| Compound | Space group | experiment | Method | Cell volume per atom [Å3/atom] |
|---|---|---|---|---|
| Ho$_{6}$Ni$_{13}$Ga$_{3}$ | Cmcm, No. 63 | - | r²SCAN | 15.3 |
| boric oxide | R-3, No. 148 | B2O3 (P3121): volume = 9.05 Å³/atom (diffraction) | optB86b-vdW | 10.5 |
| Ca2LaRuO6 | Pc | - | r²SCAN | 13.2 |
| Sc$_{3}$WRe$_{5}$ | Imma, No. 74 | - | r²SCAN | 17.4 |